DFT results

| crystal | symmetry | case | theory | mean atomic volume [Å3/atom] | measured |
|---|---|---|---|---|---|
| orthorhombic CsCuAl₂Se₄ | Ima2 | - | HSEsol | 30.9 | - |
| monoclinic Sc₇In₃S₁₂ | C2/c | - | r²SCAN+rVV10 | 21.8 | - |
| rhombohedral Cd₁₀Ga₃O₁₆ | R3̄m | - | DFT-r2SCAN | 12.9 | - |
| orthorhombic InAlO₃ | Pnma | - | DFT (LDA) | 9.5 | - |
| cubic Sc₂Pd₆Be | Fm3̄m | - | DFT-r2SCAN | 15.1 | - |
| rhombohedral Sr₃Nb₂O₈ | R3̄m | - | r²SCAN+rVV10 | 15.4 | - |
| LiYGaPN4 | I-4 | - | DFT-r2SCAN | 10.9 | - |
| tetragonal BaTa₃₆Re₁₀P₄ | P4/mmm | - | r²SCAN+rVV10 | 17.6 | - |
| defect chalcopyrite zinc gallium sulfide | - | - | DFT-r2SCAN | 21.0 | - |
| cubic molybdic oxide | P2₁3 | - | DFT-r2SCAN | 17.2 | MoO3 (Pnma): volume = 12.69 Å³/atom (diffraction) |
| trigonal Ti₂CrOs₃ | P3̄m1 | - | DFT-r2SCAN | 14.2 | - |
| orthorhombic ZnB₆N₆ | Pmm2 | - | DFT-r2SCAN | 11.1 | - |
| cubic platinum dibismuthide | - | NM calculation | r²SCAN+rVV10 | 25.5 | PtBi2 (Pa-3): volume = 25.09 Å³/atom (diffraction) |
| YZr8Al2Pb4N4 | Pm | - | DFT-PBEsol | 19.3 | - |
| orthorhombic InNHF | Pmn2₁ | - | HSE06+D3 | 11.0 | - |
| cubic PtGaAl | F4̄3m | - | DFT-r2SCAN | 17.2 | - |